Formula & Space group & System & Functional & Remark & Result & measured \\
\hline
Hg₄ZnTe₅ & No. 44 & - & LDA & - & volume 32.2 Å³/atom & - \\
Mg₂MnSe₃ & No. 12 & -1% biaxial strain in the (100) plane & PBEsol & - & mean electron effective mass 0.44 m_e & - \\
Sr₂TiMnO₆ & No. 123 & -0.8% biaxial strain in the (001) plane & PBEsol & not the ground state & strain normal to the (001) plane 0.493 % & - \\
Hf₂SSe₃ & No. 164 & - & PBE+D3(BJ) & - & calculated band gap 0.25 eV & Hf2SSe3 (alloy, P-3m1): band gap 1.35 eV (300 K, optical absorption edge) \\
InAlPAs & Pm & - & PW91 & - & calculated smallest direct gap 1.076 eV & - \\
LaYO₃ & No. 156 & +0.75% uniaxial strain along [0001] & PBEsol & - & volume 14.7 Å³/atom & - \\
Fe2Co3O5 & C2/m & - & PBE+U & - & formation energy -1.28 eV/atom & - \\
Al₃NPAs & No. 156 & +1% biaxial strain in the (0001) plane & PBEsol & - & strain normal to the (0001) plane -0.507 % & - \\